At the HSEsol level, Ga<sub>2</sub>NI (space group P3m1) shows a theoretical electronic band gap of 0.00 eV.

At the r2SCAN level, WSSe (space group P-6m2) (at 1 GPa) shows a theoretical electronic band gap of 0.92 eV. In experiments on WSSe (P3m1), the optical gap is 1.9 eV (film, 1 layer, 0 K, photoluminescence).

According to revPBE, Zr4Co7Ge6 (space group Im-3m) has a theoretical electronic band gap of 0.00 eV.

At the HSE06 level, TiSn<sub>3</sub>S<sub>4</sub>Se<sub>4</sub> (space group Cm) shows a theoretical electronic band gap of 0.76 eV.

At the HSE06 level, VSnTe4 (space group P3m1) (spins ferromagnetic) shows a theoretical electronic band gap of 0.00 eV.

At the HSE06+D3(BJ)-ATM level, Sr2TiSnO6 (space group P4/mmm) shows a theoretical electronic band gap of 3.45 eV.

At the rSCAN level, hexagonal WSi2 (space group P6222) (-1.2% biaxial strain in the (0001) plane) (remark: doubtful: the gap is so narrow that the bands may be crossed or inverted) shows a theoretical electronic band gap of 0.14 eV. In the lab, WSi2 (hexagonal, P6222) shows a band gap of 0.4 eV (film, resistivity vs temperature).

At the vdW-DF-cx level, Ti<sub>2</sub>TaVSi<sub>4</sub> (space group Pmm2) (+1.5% biaxial strain in the (001) plane, other dimensions held) shows a theoretical electronic band gap of 0.00 eV.

According to r2SCAN+D3(BJ), AgCuIn<sub>4</sub> (space group I422) (+1% uniaxial strain along [001]) has a theoretical electronic band gap of 0.00 eV.

According to PBE+D3(BJ), W<sub>4</sub>S<sub>3</sub>Se<sub>5</sub> (space group P3m1) (-1% biaxial strain in the (0001) plane) has a theoretical electronic band gap of 0.77 eV.

According to r2SCAN+rVV10, Pd<sub>3</sub>Au<sub>3</sub>Sn<sub>2</sub> (space group Pmm2) (-2.4% biaxial strain in the (001) plane) has a theoretical electronic band gap of 0.00 eV.

According to HSE06@PBE, hexagonal BN (+2% uniaxial strain along [11-20]) has a theoretical electronic band gap of 4.71 eV. Experiment gives unstrained BN (hexagonal, P63/mmc) a band gap of 6.4 eV (approximate).

According to rev-vdW-DF2, WMoTe<sub>4</sub> (space group P-6m2) (+1.5% biaxial strain in the (0001) plane, other dimensions held) has a theoretical electronic band gap of 0.71 eV.

At the PBE level, YInGa2O6 (space group R3) (+2% biaxial strain in the (10-10) plane) shows a theoretical electronic band gap of 2.00 eV.

At the HSE06 level, HfSiO4 (space group I41md) shows a theoretical electronic band gap of 5.10 eV. Experimentally, HfSiO4 (amorphous) has a band gap of 6.0 eV.

According to TPSS, Hf<sub>3</sub>ZrO<sub>8</sub> (space group Cmmm) has a theoretical electronic band gap of 3.61 eV.

According to rev-vdW-DF2, SnGeSb<sub>4</sub>Te<sub>8</sub> (space group P2/m) (-0.75% uniaxial strain along [100]) has a theoretical electronic band gap of 0.16 eV.

At the LDA level, SnZnS<sub>2</sub> (space group R3m) (+1.2% biaxial strain in the (0001) plane) shows a theoretical electronic band gap of 0.66 eV.

At the HSE06 level, Mg<sub>2</sub>SnTiO<sub>6</sub> (space group Pmm2) shows a theoretical electronic band gap of 3.87 eV.

At the HSE06@PBE level, anti-Ruddlesden-Popper Ba<sub>4</sub>Sb<sub>2</sub>O shows a theoretical electronic band gap of 1.21 eV.

According to PBE+D3, In<sub>4</sub>PAs<sub>3</sub> (space group R3m) (at 4 GPa) (remark: doubtful: the gap is so narrow that the bands may be crossed or inverted) has a theoretical electronic band gap of 0.02 eV.

According to HSE06, cubic perovskite LaCrO3 (remark: not the ground state) has a theoretical electronic band gap of 3.07 eV. In experiments on LaCrO3 (Pnma), the band gap is 3.21 eV (powder).

According to GW (G0W0 from PBE), TaVO<sub>5</sub> (space group Cm) (on the lattice of TaNbO5) has a theoretical electronic band gap of 3.34 eV.

At the HSE06@PBE level, NaLiAl<sub>2</sub>Se<sub>4</sub> (space group C222<sub>1</sub>) shows a theoretical electronic band gap of 3.54 eV.

According to B3LYP, TiSn<sub>3</sub>S<sub>8</sub> (space group R-3m) (on the lattice of HfSn3S8) has a theoretical electronic band gap of 1.65 eV.

At the LAK level, Sn<sub>2</sub>InN (space group P6<sub>3</sub>/mmc) shows a theoretical electronic band gap of 0.00 eV.

According to PBE+D3, Al<sub>4</sub>TeSe<sub>2</sub>S (space group P3m1) (on the lattice of Ga4TeSe2S) has a theoretical electronic band gap of 0.81 eV.

According to PBE, Sr<sub>2</sub>PbTiO<sub>6</sub> (space group P4mm) has a theoretical electronic band gap of 0.89 eV.

According to rVV10, CdO (space group P4/nmm) has a theoretical electronic band gap of 0.00 eV. As measured, CdO (Fm-3m) has an optical gap of 2.1 eV (mostly optical data, may exceed electronic gap).

According to PBE+D3(BJ), 2H-CuAlO2 (space group P63/mmc) has a theoretical electronic band gap of 1.96 eV.

At the HSE06 level, Sn<sub>5</sub>ZnO<sub>6</sub> (space group Cm) shows a theoretical electronic band gap of 1.39 eV.

According to PBE0@PBE, Ge2SiN4 (space group P21/m) has a theoretical electronic band gap of 4.85 eV.